crystal  space group  system  method  remark  highest phonon wavenumber at q = 0 (without LO–TO splitting) [cm⁻¹]  expt.
MgGeN2  P3m1  -2.25% biaxial strain in the (0001) plane  PBE+D3(BJ)  without LO-TO splitting  834  -
CdZn$_{3}$S$_{3}$Se  P3m1  under biaxial strain of +3% in the (0001) plane  PET-OMat-S (machine-learned potential)  without LO-TO splitting  313  -
Pb$_{3}$ZrTi$_{2}$S$_{9}$  P-3m1  -  MACE-MPA-0 (machine-learned potential)  without LO-TO splitting  456  -
TaGeC$_{2}$  P6$_{3}$mc  -  PET-MAD-S 1.6 (machine-learned potential)  without LO-TO splitting  701  -
wurtzite ZnO  P63mc  +1.2% uniaxial strain along [0001]  DFT (LDA)  without LO-TO splitting  577  unstrained ZnO (P63mc): highest zone-centre phonon = 551.7 cm⁻¹ (single crystal, 10 K, inelastic neutron scattering)
PdNi$_{3}$  Cmmm  -  MEAM (force field)  without LO-TO splitting  291  -
CdCl2-type cobalt dichloride  -  +0.8% [11-20] uniaxial strain  vdW-DF-cx  without LO-TO splitting  277  -
AgCuCl$_{2}$  P3m1  under biaxial strain of +3.6% in the (0001) plane  DFT-PBE  without LO-TO splitting  224  -
CoNi3Si8  Pmmm  -2% biaxial strain in the (001) plane  DFT-PBE  without LO-TO splitting  443  -
Ti$_{2}$CN  P4/mmm  pressurized to 8 GPa  DFT-PBE  without LO-TO splitting  618  -
Si$_{3}$Ge$_{2}$Sn  P3m1  under biaxial strain of +0.5% in the (0001) plane  GFN1-xTB (tight binding)  without LO-TO splitting  450  -
L12 PdCu$_{3}$  Pm-3m  under biaxial strain of -1% in the (001) plane  PET-OMat-S (machine-learned potential)  without LO-TO splitting  238  -
Mo2GeSi3  Aem2  -  PET-OMAD-S (machine-learned potential)  without LO-TO splitting  395  -
Ba$_{3}$ZrSn$_{2}$O$_{9}$  P-3m1  -  SevenNet-0+D3(BJ) (machine-learned potential)  without LO-TO splitting  752  -
niobium oxide diiodide (NbOI$_{2}$)  C2  -  r²SCAN+rVV10  doubtful: the cell may not be fully relaxed; without LO-TO splitting  447  highest zone-centre phonon = 612 cm⁻¹ (Raman)
boron nitride (BN)  -  isolated sheet, biaxially strained in plane by +3%  Tersoff (force field)  without LO-TO splitting  1485  -